Computed values

rhombohedral antimony [R3̄m] (-0.75% uniaxial strain parallel to [0001]) was studied in PBE, where its lattice constant a equals 4.383 Å, its lattice constant c equals 11.40 Å, its density equals 6.394 g/cm³, its mean distance to the nearest neighbour equals 2.955 Å, its shortest distance from Sb to its first shell of neighbours equals 2.955 Å and its longest distance from Sb to its first shell of neighbours equals 2.955 Å. Experimentally, unstrained Sb (R-3m) has a = 4.31, c = 11.279 Å (powder, 298 K). Experimentally, unstrained Sb (alpha (grey), rhombohedral, R-3m) has a density of 6.68 g/cm³ (298 K).
HfW₂Ti₅C₈ [C2/m] (under +2.25% shear between [010] and [001]) was studied in PBE, where its calculated band gap equals 0.0 eV.
PbCdSn₂S₄ [C2/m] was studied in MACE-MPA-0 (machine-learned potential), where its bulk modulus equals 28 GPa.
CdSnSeTe [Pmm2] was studied in PBE+D3(BJ), where its volume equals 28 Å³ per atom.
HfVMn [Imma] (+1% uniaxial strain along [001]) was studied in PBE, where its volume equals 15 Å³ per atom.
zincblende gallium arsenide [F4̄3m] was studied in PBEsol, where its mean electron mass equals 0.02 electron masses. Experimentally, it has an electron mass of 0.065 m_e (zincblende, 300 K).
Within PBE, Mg₂SSe [P3m1] (at 6 gigapascals) is found to have a volume of 23 Å³ per atom.
Within vdW-DF2, rhombohedral sodium niobate [R3c] (+0.75% uniaxial strain parallel to [0001]) is found to have a calculated smallest direct gap of 2.760 eV. In experiments on unstrained NaNbO3 (Pbcm), the smallest direct gap is 4.45 eV (295 K, spectroscopic ellipsometry).
Ta8Nb2Si5 [C2/m] was studied in PBEsol, where its volume equals 17 Å³ per atom.
Ti3NbN4 [P4/mmm] (+1.2% uniaxial strain along [110]) was studied in PBE, where its density of states within about 0.2 eV of the Fermi level equals 0.437 states/eV per atom and its uniaxial stress, positive in tension equals 6.220 GPa.
CoNiIn [P3m1] ((0001) plane strained biaxially by +3%, remaining dimensions unchanged) was studied in PBEsol, where its net moment equals 0.4 μB per atom.
Within PBE, a 2D slab of molybdenum disulphide (MoS₂) (lattice parameters set to MoSe₂ values) (remark: without LO-TO splitting) is found to have a top optical phonon of 436 cm⁻¹.
SnGeSi₂O₈ [P2/m] ((001) biaxial strain, ε = -2.4%) was studied in HSE06@PBE, where its calculated band gap equals 4.4 eV.
MgCu₂VO₄ [P6̄m2] was studied in AM05, where its calculated band gap equals 0.0 eV.
Within LDA, CrVTe4 [P2/m] is found to have a net moment of 0.6 μB per atom.
Within PBE, AlPb2NbO6 [Pmm2] is found to have a volume of 13 Å³ per atom.
PdCuSn₈ [C222] (+2.4% uniaxial strain parallel to [100]) was studied in PW91, where its density of states within about 0.2 eV of the Fermi level equals 0.425 states/eV per atom.
Within MACE-MPA-0 (machine-learned potential), HfZrMo₂O₈ [C222] (remark: without LO-TO splitting) is found to have a top optical phonon of 711 cm⁻¹.
CdZn₃Te₄ [P4̄m2] was studied in r2SCAN+D3(BJ)-ATM, where its volume equals 30 Å³ per atom.
L12 FePd3 [Pm-3m] was studied in EAM (force field), where its shear modulus (Hill average) equals 58.63 GPa, its Young's modulus (Hill average) equals 160.0 GPa, its elastic constant C11 equals 242.2 GPa, its elastic constant C12 equals 174.0 GPa, its elastic constant C44 equals 84.30 GPa and its Poisson's ratio (Hill average) equals 0.364. In the lab, it shows a C11 of 206 GPa (L12 ordered (Cu3Au type), 80 K) and a C44 of 90 GPa (L12 ordered (Cu3Au type), 80 K).
Within mBJ, GaAl₅N₆ [P31m] ((112̄0) biaxial strain, ε = -2%) is found to have a calculated band gap of 4.9 eV.
Within PBEsol, Pb₂FeNbO₆ [P4/mmm] ((100) biaxial strain, ε = -0.75%) is found to have a volume of 12 Å³ per atom.
Within PBEsol, VMnAl₂B₂ [Amm2] ((001) biaxial strain, ε = -1%) is found to have a calculated band gap of 0.0 eV.
Within Stillinger-Weber (force field), Zn₃S₂Se [P3m1] (at 1.5 gigapascals) (remark: without LO-TO splitting) is found to have a top optical phonon of 469 cm⁻¹.
In₂TeSe [Cm] ((001) biaxial strain, ε = -3.6%) was studied in PBE+D3(BJ), where its mean in-plane stress, positive in tension equals -2.700 GPa.
Au₂ClBr [P4/mmm] was studied in PBEsol, where its energy of formation equals 0.3 eV per atom.
Within PBEsol, a 2D slab of SnSiS₂Se₂ (under an in-plane biaxial strain of +3%) (remark: doubtful) is found to have an ionization potential of 6.3 eV.
Within r2SCAN, W3Mo2 [C2/m] (-0.8% biaxial strain in the (001) plane) is found to have a longest distance from W to its first shell of neighbours of 2.743 Å and a strain normal to the (001) plane of 0.622 %.
Mg₂PCl [R3m] ((0001) biaxial strain, ε = -2.4%) was studied in PBE, where its volume equals 25 Å³ per atom.
B₂AsSb [P4̄m2] ((001) biaxial strain, ε = -2%) was studied in MACE-MPA-0+D3(BJ) (machine-learned potential), where its lowest optical phonon at the zone centre (negative if imaginary) equals 129.7 cm⁻¹.
Within PBE, erbium dialuminide (ErAl₂) [Fd3̄m] (remark: doubtful) is found to have an energy of formation of -0.5 eV per atom.
Within PBEsol, ZnGaAlSe₄ [I4̄] is found to have an elastic Debye temperature of 266.8 K.